CsBi3Se5 (Pnma): calculated and measured properties

Volume: calculated: r²SCAN+D4 32.72 Å³/atom; r²SCAN 33.35 Å³/atom; PBEsol 32.08 Å³/atom; optB86b-vdW 32.47 Å³/atom; PBE0 33.41 Å³/atom; SCAN 33.04 Å³/atom; LDA 30.73 Å³/atom; r²SCAN-L 33.31 Å³/atom; PBE 34.28 Å³/atom; HSE06 33.38 Å³/atom; BLYP 37.07 Å³/atom; rVV10 33.55 Å³/atom; revTPSS 33.22 Å³/atom; r²SCAN+rVV10 32.32 Å³/atom | experiment: 32.86 Å³/atom (293 K, diffraction)